* Na3HF2 (space group No. 12), [100] axis strained uniaxially by -0.8%: PET-OMAD-S (machine-learned potential) average volume per atom 12.8 Å³ per atom
* HfZr2N3 (space group I4/mmm): GGA-PBE formation energy from the elements -1.76 eV per atom
* Zr4CN3 (space group No. 166), (10-10) biaxial strain, ε = -0.75%: PET-OMAD-S (machine-learned potential) average volume per atom 11.9 Å³ per atom
* Ni2ZnGa (space group No. 25), [001] axis strained uniaxially by +0.75%: GGA-PBE longest Ga bond length in the first coordination shell 2.991 angstrom, average lateral strain -0.340 %
* Ge2VAsS5 (space group No. 156): rVV10 maximum local spin moment 1.754 μB
* SnPtSe4 (space group P-3m1), +1.5% biaxial strain in the (0001) plane: vdW-DF-cx average volume per atom 23.5 Å³ per atom
* La6AlSb (space group No. 123): revPBE average DOS within approximately ±0.2 eV of the Fermi level 1.325 states/eV per atom
* CdGeAs4P2 (space group No. 187): GGA-PBE (remark: doubtful: it includes the strain energy of another functional's geometry) formation energy from the elements 0.17 eV per atom
* GaN (space group P-6m2): B3PW91 theoretical band gap 2.80 eV; vs expt.: GaN (2H, P63mc): band gap = 3.39 eV (direct)
* Al2B2N3P (space group Amm2): GGA-PBE lattice constant a 3.020 angstrom, b-axis lattice constant 6.007 angstrom, unit-cell edge length c 8.882 angstrom, mass density 3.062 g/cm^3, mean NN distance 1.780 angstrom
* Ge5Si3 (space group No. 156): GGA-PBEsol average volume per atom 21.8 Å³ per atom
* CuInTe2 (space group No. 160), (0001) biaxial strain, ε = +1.6%: PET-OMAD-S (machine-learned potential) average volume per atom 30.2 Å³ per atom; vs expt.: unstrained CuInTe2 (I-42d): volume = 29.33 Å³/atom (diffraction)
* δ-MoN (space group No. 186), (0001) biaxial strain, ε = -0.75%: GGA-PBE out-of-plane strain ε⊥ for the (0001) orientation 0.439 %
* cubic CsSnBr3 (space group Pm-3m), +1% uniaxial strain along [110]: GGA-PBE mass density 3.941 g/cm^3, mean NN distance 3.196 angstrom, shortest Cs–X distance (X in the first shell) 4.152 angstrom, longest Cs bond length in the first coordination shell 4.221 angstrom, average lateral strain -0.356 %
* MnZnO2 (space group No. 156): rigid-ion Morse (force field) bulk modulus 113 GPa
* BaSrTiSnO6 (space group No. 47), at 2.5 GPa: r²SCAN theoretical direct band gap 3.355 eV